{"formula": "PtCo", "sg": "P63/mmc", "case": "ferromagnetic order", "expt.": "PtCo (CuAuI type, P4/mmm): ordered moment 1.6 μB (for Co, atomically ordered)", "xc": "TPSS", "density of states within about 0.4 eV of the Fermi level [states/eV per atom]": 1.056, "spin polarisation near the Fermi level [%]": -64.15, "largest spin moment on one atom [μB]": 1.891}
{"formula": "AlFeBi2O6", "sg": "R3", "case": "under uniaxial strain of +2% in the [0001] direction", "xc": "PW91", "remark": "doubtful", "hole mass (harmonic mean over directions) [m_e]": 4.809}
{"formula": "CaO (burnt lime)", "expt.": "shear modulus 81 GPa, Young's modulus 181 GPa (polycrystal, 273 K), C11 224 GPa (cubic), C12 59 GPa (NaCl type, single crystal, 298 K, adiabatic), C44 81 GPa (single crystal, single-crystal ultrasonics)", "xc": "rSCAN", "shear modulus (Hill average) [GPa]": 82.10, "Young's modulus (Hill average) [GPa]": 200.2, "elastic constant C11 [GPa]": 240.0, "elastic constant C12 [GPa]": 58.10, "elastic constant C44 [GPa]": 76.68}
{"formula": "NbTiN2", "sg": "C2/m", "xc": "vdW-DF-cx", "density of states within about 0.2 eV of the Fermi level [states/eV per atom]": 0.415}
{"formula": "Ga6P5As", "sg": "C222", "xc": "GGA-PBEsol", "remark": "doubtful", "mean electron mass [m_e]": 0.39}
{"formula": "AuK3H4O4", "sg": "Imm2", "xc": "GGA-PBEsol", "energy of formation [eV/atom]": -1.06}
{"formula": "NiCoGeSi", "sg": "P21", "xc": "PBE+rVV10L", "density of states within about 0.2 eV of the Fermi level [states/eV per atom]": 0.439}
{"formula": "Sn3Si2C3", "sg": "Amm2", "xc": "GGA-PBE", "density of states within about 0.2 eV of the Fermi level [states/eV per atom]": 0.373}
{"formula": "RbAu (rubidium auride)", "sg": "Pm-3m", "expt.": "volume 34.64 Å³/atom (diffraction)", "xc": "PBE+SOC", "volume [Å³/atom]": 36.8}
{"formula": "ScInN2", "sg": "P3m1", "xc": "GGA-PBEsol", "elastic constant C33 [GPa]": 369.6, "elastic constant C44 [GPa]": 96.94}
{"formula": "Mn2ScLuO6", "sg": "P-3m1", "xc": "GGA-PBEsol", "volume [Å³/atom]": 11.3}
{"formula": "W2CoNi", "sg": "P4/mmm", "xc": "WC", "remark": "not the ground state", "density of states within about 0.2 eV of the Fermi level [states/eV per atom]": 1.209, "spin polarisation near the Fermi level [%]": 0.27, "largest spin moment on one atom [μB]": 0.344}
{"formula": "ordered Cd0.5Zn0.5O", "sg": "P3m1", "xc": "GGA-PBE", "volume [Å³/atom]": 14.5}
{"formula": "WTa4C5", "sg": "I4/m", "xc": "r²SCAN", "density of states within about 0.2 eV of the Fermi level [states/eV per atom]": 0.331}
{"formula": "Ga2BAl3N6", "sg": "P31m", "xc": "DFT-LDA", "hole mass (harmonic mean over directions) [m_e]": 0.594}
{"formula": "ordered Sn0.5Si1.5GeC", "sg": "Pmm2", "case": "under biaxial strain of +3% in the (001) plane", "xc": "r²SCAN", "lattice constant a [Å]": 3.235, "lattice constant b [Å]": 8.057, "lattice constant c [Å]": 5.279, "density [g/cm³]": 4.493, "mean distance to the nearest neighbour [Å]": 2.104, "shortest distance from Ge to its first shell of neighbours [Å]": 2.391}
{"formula": "NbMoS3Se", "sg": "Pm", "xc": "r2SCAN+rVV10", "volume [Å³/atom]": 19.3}
{"formula": "Cu2SrAs2", "sg": "I4/mmm", "expt.": "band gap 0 eV (a metal, no gap)", "xc": "r²SCAN", "calculated band gap [eV]": 0.00}
{"formula": "tetragonal pentatantalum trisilicide", "expt.": "volume 15.76 Å³/atom (diffraction)", "xc": "rSCAN", "volume [Å³/atom]": 15.8}
{"formula": "Sn (elemental tin)", "sg": "R-3", "expt.": "Sn (I41/amd): volume 27.05 Å³/atom (diffraction)", "xc": "AM05", "volume [Å³/atom]": 30.9}
{"formula": "BiNa2SbO6", "sg": "R3", "case": "under biaxial strain of +1% in the (0001) plane", "xc": "PBE0@PBE", "calculated smallest direct gap [eV]": 3.857}
{"formula": "W3Ta2N5", "sg": "Cm", "case": "under biaxial strain of -1.5% in the (010) plane", "xc": "r²SCAN", "longest distance from Ta to its first shell of neighbours [Å]": 2.201, "strain normal to the (010) plane [%]": 1.046}
{"formula": "cubic CoMnLa2O6", "xc": "r²SCAN", "density of states within about 0.2 eV of the Fermi level [states/eV per atom]": 0.458, "spin polarisation near the Fermi level [%]": -99.93, "largest spin moment on one atom [μB]": 2.985}
{"formula": "Al2O3", "sg": "R3m", "case": "+1.5% uniaxial strain along [11-20]", "expt.": "unstrained Al2O3 (hR10, R-3c): band gap 8.7 eV (ceramic, >99% purity)", "xc": "revPBE", "calculated smallest direct gap [eV]": 4.069}
{"formula": "scheelite-type PbWO4", "sg": "I41/a", "case": "at 6 GPa", "expt.": "PbWO4 (I41/a) at ambient pressure: volume 14.91 Å³/atom (1 K, diffraction)", "xc": "r²SCAN", "volume [Å³/atom]": 14.1}
{"formula": "MoP (molybdenum monophosphide)", "sg": "P63/mmc", "case": "starting from the NiAs-type structure", "xc": "DFT-LDA", "remark": "doubtful: it includes the strain energy of another functional's geometry", "energy relative to the WC type structure [meV/atom]": 55.80}
{"formula": "PdCo3", "sg": "Imm2", "xc": "SevenNet-0 (machine-learned potential)", "shear modulus (Hill average) [GPa]": 55.54, "Young's modulus (Hill average) [GPa]": 149.4, "Poisson's ratio (Hill average)": 0.345, "longitudinal speed of sound in a polycrystal [km/s]": 4.940, "transverse speed of sound in a polycrystal [km/s]": 2.403, "elastic Debye temperature [K]": 348.9}
{"formula": "PbZrO3 (lead(II) zirconate)", "sg": "Amm2", "case": "under biaxial strain of +2% in the (001) plane", "xc": "HSE06@PBE", "calculated band gap [eV]": 3.68}
{"formula": "Ta2ScYO8", "sg": "P2", "case": "under biaxial strain of -0.8% in the (001) plane", "xc": "GGA-PBE", "hole mass (harmonic mean over directions) [m_e]": 2.974}
{"formula": "ZrS2", "case": "sheet", "xc": "GGA-PBE", "lowest optical phonon at the zone centre (negative if imaginary) [cm⁻¹]": 142.8}
{"formula": "VTaO5", "sg": "Pmn21", "case": "under biaxial strain of +0.8% in the (010) plane", "xc": "GGA-PBE", "remark": "without LO-TO splitting", "top optical phonon [cm-1]": 943}
{"formula": "V2W3C2N3", "sg": "Pm", "xc": "GGA-PBEsol", "density of states within about 0.2 eV of the Fermi level [states/eV per atom]": 0.196}